When indium gallium aluminum phosphide (InGa$_2$AlP$_4$) (Pm) (uniaxially strained by -2% along [001]) is calculated with GFN1-xTB (tight binding), the cell volume per atom is 22.7 Å3/atom.

We ran SevenNet-0 (machine-learned potential) on molybdenum carbide (Mo$_6$C$_5$) (C2/m) (uniaxially strained by +2% along [100]) and found that its cell volume per atom is 11.4 Å3/atom.

Measurements on Ni3TeO6 (R3) find a volume of 10.34 Å³/atom (diffraction). We ran DFT-r2SCAN on nickel orthotellurate (Ni$_3$TeO$_6$) (R3) and found that its cell volume per atom is 10.3 Å3/atom.

When unstrained CuCl (P63mc) is measured, a = 3.91, c = 6.42 Å (high-temperature form, above 412 C). When unstrained CuCl (zincblende, F-43m) is measured, the density is 4.136 g/cm³. When wurtzite copper(I) chloride (uniaxially strained by -2% along [1-100]) is calculated with DFT-PBE, the cell parameter a is 3.783 Å, the cell parameter along the c axis is 6.371 Å, the density ρ is 4.102 g/cm³, the mean nearest-neighbour distance is 2.333 Å, the minimum distance from Cu to its nearest neighbors is 2.333 Å and the longest Cu bond length in the first coordination shell is 2.368 Å.

Experimentally, SiO2 (P42/mnm) has an optical gap of 8.75 eV (single crystal, 290 K, optical absorption threshold). We ran DFT-PBE on stishovite (silica) (P4$_2$/mnm) and found that its theoretical electronic band gap is 5.41 eV.

Measurements on Sb (amorphous) at ambient pressure find a band gap of 0.1 eV. We ran DFT-PBEsol on antimony (Sb) (P6/mmm) (under 1 GPa) and found that its theoretical electronic band gap is 0.00 eV.

When rock-salt calcium oxide is calculated with DFT (LDA), the hole effective mass (harmonic mean over directions) is 0.828 m_0.

We ran revTPSS on W$_3$GeSi$_5$ (Cm) (uniaxially strained by -1.5% along [010]) (remark: doubtful) and found that its electronic DOS in a window of about ±0.2 eV centered on the Fermi energy is 0.093 states/eV per atom.

We ran MACE-MPA-0 (machine-learned potential) on the Mo-Ru compound MoRu (P4/mmm) and found that its heat of formation is 0.06 eV atom⁻¹.

We ran LAK on TiSnS$_3$Te (P3m1) (+0.5% equibiaxial strain in (0001)) (remark: doubtful) and found that its electronic DOS in a window of about ±0.2 eV centered on the Fermi energy is 0.135 states/eV per atom.

We ran DFT (LDA) on AlCo (P4/nmm) and found that its magnetic moment per atom is 0.40 μB per atom.

When nickel yttrium oxide (NiY$_2$O$_4$) (I4/mmm) is calculated with MACE-MPA-0 (machine-learned potential) (remark: without LO-TO splitting), the highest phonon wavenumber at q = 0 (without LO–TO splitting) is 756 cm^-1.

We ran PBE+U on NaVO$_2$F$_2$ (P2$_1$/m) and found that its heat of formation is -2.71 eV atom⁻¹.

We ran DFT-PBE on lithium silver tantalum oxide (LiAgTa$_2$O$_6$) (R3) and found that its average electron effective mass is 0.93 m_0.

When sodium rubidium hydride (NaRb$_3$H$_4$) (Pmmm) (uniaxially strained by -1% along [010]) is calculated with DFT-PBE, the cell parameter a is 4.021 Å, the b is 5.780 Å, the cell parameter along the c axis is 8.249 Å, the density ρ is 2.455 g/cm³, the mean nearest-neighbour distance is 2.780 Å and the minimum distance from Rb to its nearest neighbors is 2.810 Å.

When rubidium copper iron fluoride (RbCuFeF$_5$) (Imma) is calculated with PBE+U, the maximum site-projected spin moment is 3.920 Bohr magnetons.

We ran DFT-PBE on sodium bismuth oxide (NaBiO$_2$) (C2/c) (+1.5% uniaxial deformation along [001], cell otherwise fixed) and found that its hole effective mass (harmonic mean over directions) is 0.698 m_0, its total energy per atom referenced to zero strain is 1.264 meV atom⁻¹ and its σ (uniaxial, tension positive) is 1.969 GPa.

We ran DFT-PBE on Al$_2$B$_3$N$_5$ (R3m) (+3% uniaxial deformation along [0001], cell otherwise fixed) and found that its hole effective mass (harmonic mean over directions) is 1.015 m_0.

We ran PBE+U on Ca$_2$VO$_3$F (P4/nmm) and found that its cell volume per atom is 13.3 Å3/atom.

When magnesium zinc oxide (MgZnO$_2$) (R-3m) (-3% equibiaxial strain in (0001)) is calculated with DFT-PBEsol, the cell volume per atom is 9.1 Å3/atom.

When potassium tantalum niobium oxide (K$_2$TaNbO$_6$) (R3m) (under biaxial strain of -4.5% in the (11-20) plane, other dimensions fixed) is calculated with DFT-r2SCAN, the ⟨σ$_∥$⟩ (tension positive) is -25.08 GPa.

When gallium vanadate (GaVO$_4$) (Cmmm) is calculated with PW91, the hole effective mass (harmonic mean over directions) is 1.884 m_0.

When the Pd-Cu-Bi compound Pd$_2$CuBi (P-6m2) is calculated with DFT-PBEsol, the cell volume per atom is 18.8 Å3/atom.

We ran r2SCAN+rVV10 on AlB$_2$N$_3$ (Cmcm) and found that its cell parameter a is 2.659 Å, its b is 14.38 Å, its cell parameter along the c axis is 5.867 Å, its density ρ is 2.684 g/cm³ and its mean nearest-neighbour distance is 1.501 Å.